[HSE06 hybrid DFT] tetragonal Si7 Sn1 (space group I-42m, #121): calculated Eg^dir = 1.15 eV, calculated electronic band gap Eg with SOC included = 0.94 eV
[HSE06 hybrid DFT] orthorhombic Cs1 Dy1 Se3 Zn1 (space group Cmcm, #63) (remark: 4f levels left out): calculated Eg^dir = 3.09 eV, calculated electronic band gap Eg with SOC included = 2.96 eV
[HSE06 hybrid DFT] TlHf2N3 (space group P-3m1): calculated Eg^dir = 1.74 eV
[HSE06 hybrid DFT] tetragonal CrTaO4 (chromium tantalate) (space group I41md, #109): calculated Eg^dir = 4.06 eV, calculated density = 7.59 g/cm³, energy above the lowest-energy combination of other phases = -17 meV per atom; vs measured: CrTaO4 (alloy, P42/mnm): band gap 2.82 eV (UV-vis diffuse reflectance)